First-principles data

Calculations on In2Ga2N3As (space group P3m1) with optB88-vdW yield a theoretical band gap of 0.0 eV. Calculations on MnCoPt3Pd3 (space group P-4m2) with PET-OMat-S (machine-learned potential) yield a shear modulus (Hill average) of 66.19 GPa, a Young's modulus (Hill average) of 176.1 GPa, an elastic constant C11 of 225.6 GPa, an elastic constant C12 of 145.3 GPa, an elastic constant C13 of 146.5 GPa and an elastic constant C33 of 227.7 GPa. Calculations on MgCdZn2O4 (space group Pm) with r2SCAN+D3(BJ) yield a theoretical band gap of 1.2 eV. Calculations on WN (space group P63mc) (+1% uniaxial strain along [0001]) with PET-OMat-S (machine-learned potential) (remark: doubtful) yield a volume of 10 Å³/atom. When unstrained WN (P-6m2) is measured, the volume is 10.23 Å³/atom (diffraction). Calculations on CaCO3 (calcium carbonate) (space group P321) with r2SCAN yield an energy relative to the Pnma structure of -4.45 meV/atom. Calculations on Ga4Al3P7 (space group R3m) (ordered R3m structure with 14% unlike-atom pairs) with PBE yield an energy relative to the R3m order with 29% unlike pairs of -0.633 meV/atom. With HSE06@PBE, we obtain for HgZn2SeTe2 (space group Imm2) a theoretical band gap of 1.1 eV. With LDA, we obtain for RuCuAl2 (space group P4/mmm) (under biaxial strain of -3% in the (100) plane) a volume of 12 Å³/atom. Calculations on WMoCo6 (space group P-6m2) (ε_[11-20] = +1.5%, uniaxial) with SevenNet-0 (machine-learned potential) yield an energy relative to the unstrained cell of 1.625 meV/atom and a uniaxial stress, positive in tension of 2.903 GPa. Calculations on a 2D sheet of Bi3SbS3Te3 with PBE (remark: doubtful) yield an ionization potential of 5.7 eV. With MACE-MPA-0 (machine-learned potential), we obtain for CdHgSe2 (space group P-4m2) a bulk modulus of 39 GPa. With PBEsol, we obtain for Hf5Ga3 (space group P63/mcm) a density of states within about 0.4 eV of the Fermi level of 0.710 states/eV per atom. Calculations on Al4HfZrC5 (space group R3m) with SevenNet-0 (machine-learned potential) yield an elastic constant C44 of 94.47 GPa, a Poisson's ratio (Hill average) of 0.248, a longitudinal speed of sound in a polycrystal of 7.481 km/s, a transverse speed of sound in a polycrystal of 4.330 km/s and an elastic Debye temperature of 624.1 K. Calculations on CaMgCoF6 (space group P-31c) with r2SCAN yield a largest spin moment on one atom of 2.770 μB. Calculations on LiNO3 (lithium nitrate) (space group R-3c) (ε_[11-20] = +0.5%, uniaxial) with PBEsol+D3(BJ) yield an energy relative to the unstrained cell of 0.076 meV/atom and a uniaxial stress, positive in tension of 0.543 GPa. Calculations on TaSbO5 (space group Pm) (ε_[010] = +2.4%, uniaxial) with PBE (remark: doubtful) yield a mean electronic relative permittivity of 5.000 and a long-wavelength refractive index (mean over directions) of 2.236.